Computed values

monoclinic Rb5LaMo4O16 in No. 10 | HSE06 | calculated least direct gap: 5.49 eV | calculated band gap with spin-orbit coupling: 5.41 eV
α-CoC4N6 | HSE06 | calculated least direct gap: 4.06 eV
W2O2(PO4)(P2O7) in P-1 | HSE06 | calculated least direct gap: 1.00 eV
hexagonal TlYSe2 in No. 194 | r2SCAN+rVV10 | calculated least direct gap: 2.50 eV | calculated band gap with spin-orbit coupling: 1.24 eV
orthorhombic SbPO4 in No. 62 | r2SCAN+rVV10 | calculated least direct gap: 4.62 eV | calculated band gap with spin-orbit coupling: 4.23 eV
orthorhombic SrScPO in No. 26 | r2SCAN | calculated least direct gap: 1.78 eV
rhombohedral SrGeF6 in No. 148 | HSE06 | calculated least direct gap: 8.94 eV | calculated band gap with spin-orbit coupling: 8.79 eV
monoclinic NaLi2Co(CO3)(PO4) in No. 4 | HSE06 | calculated least direct gap: 4.89 eV
monoclinic LaPO4 in No. 14 | HSE06 | calculated least direct gap: 7.60 eV | calculated band gap with spin-orbit coupling: 7.46 eV [measured: band gap 8.7 eV, optical gap 8.0 eV (host exciton creation energy near 10 K)]
triclinic C34H32Cl4CuN6O2 in No. 2 | r2SCAN+rVV10 | calculated least direct gap: 2.11 eV
Rb3NaCe3Se8 in R-3m | r2SCAN+rVV10 | calculated least direct gap: 0.84 eV
tetragonal K3MnCl7 in No. 127 | HSE06 | calculated least direct gap: 2.11 eV
rhombohedral Cs4EuMg3F12 in No. 166 | HSE06 | calculated least direct gap: 3.10 eV
rhombohedral Co2MnFe3(PO4)6 in No. 146 | HSE06 | calculated least direct gap: 1.64 eV
Hg2Br3F in C2/m | HSE06 | calculated least direct gap: 3.47 eV | calculated band gap with spin-orbit coupling: 3.19 eV | calculated least direct gap with spin-orbit coupling: 3.38 eV
rhombohedral Tm2GeI2 in No. 166 | HSE06 (remark: 4f levels left out) | calculated least direct gap: 1.05 eV | calculated band gap with spin-orbit coupling: 0.42 eV | calculated least direct gap with spin-orbit coupling: 1.03 eV
tetragonal CsCdBrCl2 in No. 123 | HSE06 | calculated least direct gap: 3.21 eV | calculated band gap with spin-orbit coupling: 2.55 eV
orthorhombic K2CrO4 in No. 62 | HSE06 | calculated least direct gap: 4.52 eV | calculated band gap with spin-orbit coupling: 4.52 eV
beta-CdP2O6 | HSE06 | calculated least direct gap: 5.81 eV | calculated band gap with spin-orbit coupling: 5.79 eV
monoclinic CuSe2Cl in No. 14 | HSE06 | calculated least direct gap: 1.65 eV | calculated band gap with spin-orbit coupling: 1.53 eV [measured: optical gap 1.6 eV (single crystal, 298 K, spectral reflectance)]
rhombohedral YIn3Se4 in No. 166 | HSE06 | calculated least direct gap: 1.04 eV | calculated band gap with spin-orbit coupling: 0.39 eV
monoclinic FeSb3(PO4)4 in No. 6 | HSE06 | calculated least direct gap: 1.90 eV | calculated band gap with spin-orbit coupling: 1.88 eV
orthorhombic Rb2ZnTe2 in No. 72 | r2SCAN+rVV10 | calculated least direct gap: 2.59 eV | calculated band gap with spin-orbit coupling: 2.32 eV
HfZr2Ni4Sb4 in I-42m | HSE06 | calculated least direct gap: 1.38 eV | calculated band gap with spin-orbit coupling: 0.82 eV | calculated least direct gap with spin-orbit coupling: 1.33 eV
CaSnSiO5 in C2/c | HSE06 | calculated least direct gap: 5.43 eV | calculated band gap with spin-orbit coupling: 5.34 eV | calculated least direct gap with spin-orbit coupling: 5.43 eV
monoclinic BaPO3F in No. 14 | HSE06 | calculated least direct gap: 7.32 eV | calculated band gap with spin-orbit coupling: 7.32 eV
monoclinic Ba4ErRu3O12 in No. 8 | HSE06 (remark: 4f levels left out) | calculated least direct gap: 1.61 eV
orthorhombic MnTiO4 in No. 66 | HSE06 | calculated least direct gap: 3.25 eV
trigonal DyCdInCl6 in No. 163 | HSE06 (remark: 4f levels left out) | calculated least direct gap: 3.77 eV
orthorhombic Sr2MnGaO5 in No. 69 | HSE06 | calculated least direct gap: 3.02 eV
monoclinic BaSnGeO5 in No. 15 | r2SCAN | calculated least direct gap: 3.11 eV | calculated band gap with spin-orbit coupling: 3.02 eV
melilite-type Ca2MgSi2O7 | GW (G0W0 from r2SCAN) | calculated least direct gap: 8.22 eV | quasiparticle weight at valence top: 0.80 | quasiparticle weight at conduction bottom: 0.86